{"formula": "Mg₅ZnO₆", "sg": "C2/m", "case": "+1% biaxial strain in the (001) plane", "xc": "GGA-PBE", "cell volume per atom [Å³ per atom]": 9.8}
{"formula": "NbWSi₄", "sg": "C2/m", "xc": "r²SCAN", "a-axis lattice constant [Å]": 8.611, "cell parameter along the b axis [Å]": 3.240, "lattice constant c [Å]": 6.492, "D_calc [g/cc]": 7.695, "average nearest-neighbor distance ⟨d_NN⟩ [Å]": 2.636, "conventional unit-cell parameter β [deg]": 112.0}
{"formula": "B1 NaH", "case": "-2.4% uniaxial strain along [001]", "xc": "DFT-LDA", "cell volume per atom [Å³ per atom]": 12.8, "experimental value": "unstrained NaH (Fm-3m): volume = 14.53 Å³/atom (diffraction)"}
{"formula": "InPS₄", "sg": "I4̄", "case": "+3% uniaxial strain along [001], other dimensions held", "xc": "GGA-PBEsol", "average nearest-neighbor distance ⟨d_NN⟩ [Å]": 2.131, "distance from phosphorus to the closest atom in its first coordination shell [Å]": 2.058, "maximum distance from P to its first-shell neighbors [Å]": 2.058}
{"formula": "HfMo₂N₃", "sg": "C2/m", "case": "C2/m order with 33% unlike pairs", "xc": "GGA-PBE", "density of states within about 0.4 eV of the Fermi energy [states/eV per atom]": 0.343}
{"formula": "B₆N₅P", "sg": "Cm", "case": "+1% biaxial strain in the (010) plane", "xc": "GFN1-xTB (tight binding)", "cell volume per atom [Å³ per atom]": 7.0}
{"formula": "WNbTe4", "case": "sheet, +1% biaxial strain in its plane", "xc": "GGA-PBEsol", "calculated band gap [eV]": 0.00}
{"formula": "CoCu₃", "sg": "P4/mmm", "xc": "PET-OMat-S (machine-learned potential)", "enthalpy of formation [eV/atom]": 0.09}
{"formula": "Pb₂TiSnO₆", "sg": "P4/mmm", "xc": "GGA-PBEsol", "calculated minimum direct band gap [eV]": 1.790}
{"formula": "beta-WP₂", "case": "+2.4% biaxial strain in the (001) plane", "xc": "PET-MAD-S 1.6 (machine-learned potential)", "strain energy [meV/atom]": 19.03, "⟨σ_∥⟩ (tension positive) [GPa]": 8.454}
{"formula": "Cu₂GaAlO₄", "sg": "P3̄m1", "xc": "PBE+U", "remark": "doubtful", "direction-averaged hole mass m_h (harmonic mean) [m_0]": 2.341}
{"formula": "PbCaSn₂O₆", "sg": "P4/mmm", "xc": "optB86b-vdW", "calculated band gap [eV]": 1.62}
{"formula": "3R-MoSSe", "sg": "R3m", "case": "+2% biaxial strain in the (0001) plane, other dimensions held", "xc": "SevenNet-0+D3(BJ) (machine-learned potential)", "strain energy [meV/atom]": 10.95, "⟨σ_∥⟩ (tension positive) [GPa]": 4.566}
{"formula": "Ga₄AlAsPSb₃", "sg": "Cm", "case": "+1.5% uniaxial strain along [001]", "xc": "GGA-PBE", "cell volume per atom [Å³ per atom]": 26.9}
{"formula": "beta-SiBr₄", "case": "at 1 GPa", "xc": "r²SCAN+D3(BJ)", "remark": "doubtful", "direction-averaged hole mass m_h (harmonic mean) [m_0]": 2.978}
{"formula": "cubic Laves phase SrPd₂", "sg": "Fd3̄m", "xc": "RPBE", "remark": "without LO-TO splitting", "highest phonon wavenumber at q = 0 (without LO–TO splitting) [cm-1]": 185}
{"formula": "half-Heusler CuCdSb", "xc": "DFT-LDA", "frequency of the lowest Γ-point optical mode (negative values denote imaginary frequencies) [cm-1]": 130.0}
{"formula": "α-quartz SiO2", "sg": "P3221", "xc": "DFT-LDA", "effective mass of electrons [m_0]": 0.49, "experimental value": "SiO2 (amorphous): electron mass = 0.5 m_e (film, tunnelling effective mass, thermally grown thin oxide, Fowler-Nordheim tunnelling)"}
{"formula": "In2Ga3NAs4", "sg": "R3m", "xc": "r²SCANh", "calculated band gap [eV]": 0.28}
{"formula": "BaNi₂Nb₂O₉", "sg": "Cmc2₁", "xc": "PBE+U", "cell volume per atom [Å³ per atom]": 13.6}
{"formula": "nichromite (NiCr₂O₄)", "case": "-2.25% uniaxial strain along [001]", "xc": "MACE-MPA-0 (machine-learned potential)", "strain energy [meV/atom]": 2.892, "σ_uniaxial (tensile > 0) [GPa]": -3.733}
{"formula": "Ag₃AsO₃", "sg": "R3c", "case": "-1% biaxial strain in the (0001) plane", "xc": "AM05", "effective mass of electrons [m_0]": 1.09}
{"formula": "LiCuCl₂", "sg": "P4/mmm", "xc": "GGA-PBEsol", "direction-averaged hole mass m_h (harmonic mean) [m_0]": 0.770}
{"formula": "TiNbN₂", "sg": "C2/m", "xc": "AM05", "frequency of the lowest Γ-point optical mode (negative values denote imaginary frequencies) [cm-1]": 127.1}
{"formula": "YFe3Ga4O12", "sg": "C2", "xc": "r²SCAN", "total magnetic moment per atom [Bohr magnetons per atom]": 0.25}
{"formula": "CuAl₅", "sg": "Amm2", "xc": "r²SCAN", "density of states within about 0.2 eV of the Fermi energy [states/eV per atom]": 0.371}
{"formula": "BaCaPd₄P₄", "sg": "I4/mmm", "xc": "PET-OMAD-S (machine-learned potential)", "cell volume per atom [Å³ per atom]": 17.6}
{"formula": "LiPtGa₂", "sg": "Fm3̄m", "xc": "GGA-PBE", "frequency of the lowest Γ-point optical mode (negative values denote imaginary frequencies) [cm-1]": 125.1}
{"formula": "LiCoF₄", "sg": "P2₁/c", "case": "-2% uniaxial strain along [100]", "xc": "MACE-MPA-0 (machine-learned potential)", "remark": "not the ground state", "frequency of the lowest Γ-point optical mode (negative values denote imaginary frequencies) [cm-1]": 75.35}
{"formula": "In2VPO8", "sg": "Amm2", "xc": "r²SCAN", "effective mass of electrons [m_0]": 0.59}
{"formula": "PbFCl-type LaOI", "sg": "P4/nmm", "xc": "GGA-PBE", "ε(0)": 12.0}
{"formula": "Ca₃BN₂Br₃", "sg": "R32", "case": "+1% biaxial strain in the (0001) plane", "xc": "PET-MAD-S 1.6 (machine-learned potential)", "strain energy [meV/atom]": 0.710, "⟨σ_∥⟩ (tension positive) [GPa]": 0.445}